Benchmark for Ni2SiO4 spinel

### Longitudinal speed of sound
| source | value | notes |
|---|---|---|
| measured | 8.21 km/s | spinel, polycrystal, sample density 5.12 g/cm3 |
| measured | 8.486 km/s | spinel, single crystal, 298 K, Hill average of single-crystal constants, Brillouin scattering |
| r²SCAN+U | 8.35 km/s | calculated |
| PBEsol | 7.992 km/s | calculated |
| MACE-MPA-0 (machine-learned potential) | 8.796 km/s | calculated |
| rigid-ion Morse (force field) | 8.126 km/s | calculated |
| r2SCAN | 8.328 km/s | calculated |

### Mean speed of sound
| source | value | notes |
|---|---|---|
| measured | 4.997 km/s | measured elastic constants |
| r²SCAN+U | 5.07 km/s | calculated |

### C12
| source | value | notes |
|---|---|---|
| measured | 155 GPa | spinel, single crystal, 298 K |
| PBEsol | 154 GPa | calculated |
| optB88-vdW | 142 GPa | calculated |
| HSE06 | 150 GPa | calculated |
| LAK | 148 GPa | calculated |
| PBE0 | 151 GPa | calculated |
| r2SCAN | 152.5 GPa | calculated |
| MACE-MPA-0 (machine-learned potential) | 175.9 GPa | calculated |
| rVV10 | 138 GPa | calculated |
| MS2 | 153 GPa | calculated |
| B3LYP | 142 GPa | calculated |
| vdW-DF2 | 123 GPa | calculated |
| rigid-ion Morse (force field) | 136.6 GPa | calculated |
| PBE | 137 GPa | calculated |
| LDA | 171 GPa | calculated |

### Formation energy
| source | value | notes |
|---|---|---|
| measured | -328 kcal/mol, or -2.03 eV/atom | formation enthalpy, spinel, 298 K |
| PBE | -1.497 eV/atom | calculated |
| vdW-DF-cx | -1.588 eV/atom | calculated |
| PBEsol | -1.584 eV/atom | calculated |
| vdW-DF3-opt2 | -1.661 eV/atom | calculated |
| PBE+U | -2.003 eV/atom | calculated |
| MS2 | -1.832 eV/atom | calculated |
| vdW-DF2 | -1.762 eV/atom | calculated |
| LAK | -2.094 eV/atom | calculated |
| HSE06 | -2.097 eV/atom | calculated |
| r2SCAN | -1.958 eV/atom | calculated |
| r²SCAN+D3 | -1.982 eV/atom | calculated |
| B3LYP | -2.095 eV/atom | calculated |
| LDA | -1.742 eV/atom | calculated |
| PBE0 | -2.111 eV/atom | calculated |

### Shear modulus
| source | value | notes |
|---|---|---|
| measured | 106 GPa | spinel, single crystal, 298 K |
| r2SCAN | 107 GPa | calculated |
| HSEsol | 114 GPa | calculated |
| PBE0 | 110 GPa | calculated |
| LDA | 95.3 GPa | calculated |
| PBEsol | 91.05 GPa | calculated |
| PBE | 87 GPa | calculated |
| MS2 | 101 GPa | calculated |
| optB86b-vdW | 90.2 GPa | calculated |
| r²SCAN0 | 120 GPa | calculated |
| r²SCAN+U+rVV10 | 111 GPa | calculated |
| HSE06 | 109 GPa | calculated |
| rigid-ion Morse (force field) | 109.4 GPa | calculated |
| BEEF-vdW | 86 GPa | calculated |
| PBE+U | 96.2 GPa | calculated |

### Volume
| source | value | notes |
|---|---|---|
| measured | 9.30 Å³/atom | 296 K, diffraction |
| measured | 9.30 Å³/atom | 293 K, diffraction |
| MS2 | 9.26 Å³/atom | calculated |
| HSEsol | 9.06 Å³/atom | calculated |
| r2SCAN | 9.289 Å³/atom | calculated |
| HSE06 | 9.3 Å³/atom | calculated |
| BLYP | 9.86 Å³/atom | calculated |
| AM05 | 9.22 Å³/atom | calculated |
| PBEsol | 9.217 Å³/atom | calculated |
| PBE0 | 9.29 Å³/atom | calculated |
| rigid-ion Morse (force field) | 9.465 Å³/atom | calculated |
| PBE | 9.57 Å³/atom | calculated |
| LDA | 8.88 Å³/atom | calculated |
| revPBE | 9.77 Å³/atom | calculated |
| r²SCAN+U | 9.34 Å³/atom | calculated |
| r²SCAN+U, at 300 K with vibrations | 9.44 Å³/atom | calculated |

### Density
| source | value | notes |
|---|---|---|
| measured | 5.348 g/cm³ | γ (spinel), 296 K, X-ray diffraction |
| r²SCAN+U+rVV10 | 5.36 g/cm³ | calculated |
| r²SCAN+U | 5.32 g/cm³ | calculated |
| r2SCAN | 5.35 g/cm³ | calculated |
| HSE06 | 5.34 g/cm³ | calculated |
| PBEsol | 5.391 g/cm³ | calculated |
| B3LYP | 5.21 g/cm³ | calculated |
| PBE | 5.19 g/cm³ | calculated |